DFT results

Compound & Space group & System & Functional & Remark & Atomic volume [Å3/atom] & observed \\
\hline
Cl4 Cs1 H2 Rb1 & I422 & - & DFT (PBEsol) & - & 27.6 & - \\
Ti$_3$AlN$_2$ MAX phase & - & - & DFT (PBEsol) & - & 11.7 & - \\
Cd$_3$MnSe$_4$ (cadmium manganese selenide) & R3m & - & HSE06 hybrid DFT & not the ground state & 28.3 & - \\
V-Ru-Pd compound V$_6$RuPd & Pm$\bar{3}$ & - & DFT-LDA & - & 12.9 & - \\
CdI2-type HfS$_2$ & - & biaxially strained by +0.5% in the (0001) plane & PET-OMat-S+D3(BJ) (machine-learned potential) & - & 21.7 & - \\
Ba-Cd-Au-Ag compound BaCdAu$_2$Ag & F222 & - & DFT (PBEsol) & - & 23.9 & - \\
Ca$_2$BiBr (calcium bismuth bromide) & R$\bar{3}$m & ε_[0001] = +2%, uniaxial & r2SCAN meta-GGA & - & 33.4 & - \\
Ge4 S1 Se1 Te2 & R3m & under 6 GPa pressure & MS2 & - & 21.2 & - \\
Ge2 La1 Os2 Si4 Y1 & Amm2 & - & GAM & - & 17.4 & - \\
F1 I2 Y1 & P6$_3$/mmc & - & r2SCAN+D3(BJ) & - & 28.1 & - \\
Ga1 S1 Se1 Tl1 & P6$_3$mc & biaxially strained by +2.4% in the (0001) plane & HSE06+D3(BJ) & - & 25.5 & - \\
Cs2NaGaF6 & Fm-3m & - & MS2 & - & 16.7 & - \\
Pb3ZnSTeSe2 & Amm2 & - & DFT-LDA & doubtful: it relaxed to a cell whose proportions differ from the given one's by over 8% & 26.7 & - \\
Sb2 Se2 Te1 & R$\bar{3}$m & ε_[0001] = -1%, uniaxial & PET-OMat-S+D3(BJ) (machine-learned potential) & - & 28.1 & unstrained Sb2 Se2 Te1 (R3m): volume = 28.79 Å³/atom (diffraction) \\
Ba4Ge3O10 & I4/mmm & - & LC-ωPBE & - & 12.9 & - \\
Zr-In-Al compound Zr$_3$In$_2$Al & P4/mmm & - & HSEsol & - & 20.4 & - \\